DFT results

We ran PBE on Ru$_{2}$GeSi (space group P2$_{1}$) ([010] axis strained uniaxially by +1.6%) and found that its cell volume per atom is 14.0 Å^3/atom.
When epsilon-elemental iron (+2.25% (10-10) biaxial strain) is calculated with EAM (force field), the cell volume per atom is 11.5 Å^3/atom. As measured, unstrained Fe (Im-3m) has a volume of 11.73 Å³/atom (diffraction).
When Zr$_{2}$HfN$_{3}$ (space group P-3m1) (-3% (0001) biaxial strain) is calculated with PBEsol, the cell volume per atom is 11.2 Å^3/atom.
We ran PET-OMat-S (machine-learned potential) on RuTe2 (space group Pa-3) and found that its cell volume per atom is 22.4 Å^3/atom. When it is measured, the volume is 21.75 Å³/atom (diffraction).
When Sn$_{3}$GeSi$_{2}$N$_{8}$ (space group Pm) (under an applied pressure of 6 GPa) is calculated with PET-MAD-S 1.6 (machine-learned potential), the cell volume per atom is 12.9 Å^3/atom.
We ran LDA on zirconium(IV) oxide (space group P4$_{2}$/nmc) ([110] axis strained uniaxially by +3.6%) and found that its cell volume per atom is 11.0 Å^3/atom. Experiment gives unstrained ZrO2 (P42/nmc) a volume of 11.13 Å³/atom (diffraction).
When TlTaS3 (space group Pnma) (+0.75% uniaxial strain along [100]) is calculated with PET-OMat-S (machine-learned potential), the cell volume per atom is 24.7 Å^3/atom. Experiment gives unstrained TlTaS3 (Pnma) a volume of 22.97 Å³/atom (diffraction).
We ran PBEsol on BiAlPd$_{6}$ (space group P4/mmm) ([001] axis strained uniaxially by -0.5%) and found that its cell volume per atom is 15.5 Å^3/atom.
We ran PBEsol on Ni$_{2}$Ir$_{2}$SiGe$_{3}$ (space group Pm) (+2% (001) biaxial strain) and found that its cell volume per atom is 14.2 Å^3/atom.
We ran PET-OMAD-S+D3(BJ) (machine-learned potential) on rock-salt CdS (space group Fm-3m) (started as Pmmn) and found that its cell volume per atom is 19.0 Å^3/atom. When CdS (F-43m) is measured, the volume is 24.81 Å³/atom (diffraction).
When gold (space group Fm-3m) is calculated with SevenNet-l3i5 (machine-learned potential), the cell volume per atom is 18.1 Å^3/atom. Measurements on it find a volume of 16.96 Å³/atom (diffraction).
When Ni$_{7}$Si$_{4}$ (space group P-6m2) (+1.5% (0001) biaxial strain) is calculated with PBEsol, the cell volume per atom is 11.4 Å^3/atom.
When Bi5SbS6 (space group P3m1) is calculated with PBE+D3(BJ), the cell volume per atom is 26.3 Å^3/atom.
We ran rigid-ion Morse (force field) on wurtzite magnesium monoxide (space group P6$_{3}$mc) and found that its cell volume per atom is 12.1 Å^3/atom. In experiments on MgO (Fm-3m), the volume is 9.34 Å³/atom (diffraction).
When Mg2STe (space group P3m1) is calculated with PBEsol, the cell volume per atom is 27.5 Å^3/atom.
When TiHfSr$_{2}$O$_{6}$ (space group I4/m) is calculated with MACE-MPA-0+D3(BJ) (machine-learned potential), the cell volume per atom is 12.8 Å^3/atom.
We ran MACE-MPA-0 (machine-learned potential) on NbZrBaKO$_{6}$ (space group F-43m) and found that its cell volume per atom is 14.4 Å^3/atom.
We ran PET-MAD-S 1.6 (machine-learned potential) on Ba2N (space group R-3m) and found that its cell volume per atom is 34.2 Å^3/atom. As measured, it has a volume of 35.03 Å³/atom (293 K, diffraction).
When NbTaLi$_{2}$O$_{6}$ (space group R-3) (+3% (0001) biaxial strain) is calculated with PBE, the cell volume per atom is 11.3 Å^3/atom.
When MoMn (space group Pm-3m) is calculated with revTPSS, the cell volume per atom is 13.0 Å^3/atom.
We ran PBE on Na2FBr (space group Pmmn) (-1.6% biaxial strain in the (100) plane) and found that its cell volume per atom is 19.8 Å^3/atom.
When InF3 (space group Pm-3m) (-1.2% biaxial strain in the (001) plane) is calculated with MACE-MPA-0 (machine-learned potential), the cell volume per atom is 18.2 Å^3/atom. In the lab, unstrained InF3 (R-3c) shows a volume of 15.19 Å³/atom (diffraction).
When AlNi$_{2}$W (space group Fm-3m) is calculated with PBEsol, the cell volume per atom is 12.5 Å^3/atom.
When Pd (space group Fm-3m) is calculated with revPBE, the cell volume per atom is 15.6 Å^3/atom. When it is measured, the volume is 14.71 Å³/atom (diffraction).